{"formula": "orthorhombic ScSeS", "sg": "Cmcm", "xc": "r2SCAN+rVV10", "volume per atom [A^3/atom]": 22}
{"formula": "rhombohedral Li4YAs2", "sg": "R-3m", "xc": "r2SCAN", "volume per atom [A^3/atom]": 17}
{"formula": "MgZn3O4", "sg": "Cm", "xc": "r2SCAN+rVV10", "volume per atom [A^3/atom]": 12}
{"formula": "cubic PdSnS", "sg": "P213", "xc": "r2SCAN", "volume per atom [A^3/atom]": 20}
{"formula": "Na2ZrS3", "sg": "C2/m", "xc": "r2SCAN", "volume per atom [A^3/atom]": 21}
{"formula": "L12 Ni3Pt", "sg": "Pm-3m", "xc": "r2SCAN", "volume per atom [A^3/atom]": 12}
{"formula": "Sr3AlN3", "sg": "P63/m", "xc": "HSE06", "volume per atom [A^3/atom]": 19}
{"formula": "tetragonal Rh4Zn3Sb", "sg": "I4/mmm", "xc": "r2SCAN", "volume per atom [A^3/atom]": 14}
{"formula": "cubic NiSbSe", "sg": "P213", "xc": "r2SCAN+rVV10", "volume per atom [A^3/atom]": 19, "experimental value": "volume 18.79 Å³/atom (diffraction)"}
{"formula": "tetragonal Hf5CrSb2", "sg": "I4/mcm", "xc": "r2SCAN", "volume per atom [A^3/atom]": 21}
{"formula": "tetragonal CaMgAl3", "sg": "I-4m2", "xc": "r2SCAN", "volume per atom [A^3/atom]": 22}
{"formula": "tetragonal AuPb3", "sg": "I-42m", "xc": "r2SCAN+rVV10", "volume per atom [A^3/atom]": 27, "experimental value": "volume 26.27 Å³/atom (diffraction)"}
{"formula": "hexagonal SrCaP2", "sg": "P-62m", "xc": "r2SCAN", "volume per atom [A^3/atom]": 26}
{"formula": "tetragonal ZnIn2SnAs4", "sg": "I-42m", "xc": "r2SCAN", "volume per atom [A^3/atom]": 27}
{"formula": "chalcopyrite silver indium disulfide", "xc": "r2SCAN+rVV10", "volume per atom [A^3/atom]": 24, "experimental value": "volume 24.16 Å³/atom (diffraction)"}
{"formula": "rhombohedral Ba3Pt2", "sg": "R-3", "xc": "r2SCAN", "volume per atom [A^3/atom]": 34}
{"formula": "orthorhombic Nb4SiTe4", "sg": "Pbam", "xc": "PBEsol", "volume per atom [A^3/atom]": 26}
{"formula": "powellite (calcium molybdenum oxide)", "case": "NSP calculation", "xc": "r2SCAN", "volume per atom [A^3/atom]": 13, "experimental value": "CaMoO4 (I41/a): volume 12.98 Å³/atom (diffraction)"}
{"formula": "A15 V3Pt", "xc": "r2SCAN", "volume per atom [A^3/atom]": 14, "experimental value": "volume 13.89 Å³/atom (diffraction)"}
{"formula": "orthorhombic LaAsTe", "sg": "Pnma", "xc": "r2SCAN+D4", "volume per atom [A^3/atom]": 29, "experimental value": "volume 28.05 Å³/atom (153 K, diffraction)"}
{"formula": "triclinic Nb2S9", "sg": "P-1", "xc": "r2SCAN+rVV10", "volume per atom [A^3/atom]": 22}
{"formula": "Sr(OH)Cl", "sg": "P63mc", "xc": "HSE06+D3", "volume per atom [A^3/atom]": 18}
{"formula": "double perovskite Ba2LuSbO6", "xc": "r2SCANh", "volume per atom [A^3/atom]": 15}
{"formula": "monoclinic La3Os2O10", "sg": "C2/m", "xc": "r2SCAN", "volume per atom [A^3/atom]": 13, "experimental value": "volume 13.17 Å³/atom (diffraction)"}